DFT results

Rh2B in Pnma, (010) surface plane, 5.7 Å slab / HISS+SOC (remark: doubtful: it includes the strain energy of another functional's geometry) / surface energy: 2.0 J/m2
Y4AuCu2Zn in R-3m, (10-10) surface, 5.7 Å film / HSE / density of states within about 0.2 eV of the Fermi level: 0.653 states/eV per atom
RuSr3NaO6 in R-3c / r²SCAN (remark: not the ground state) / lattice constant a: 9.632 Å / lattice constant c: 11.51 Å; vs experimental value: a = 9.607, c = 11.513 Å (diffraction)
ordered TiBr1.5Cl0.5I in Pm / rev-vdW-DF2 / volume: 30 Å³/atom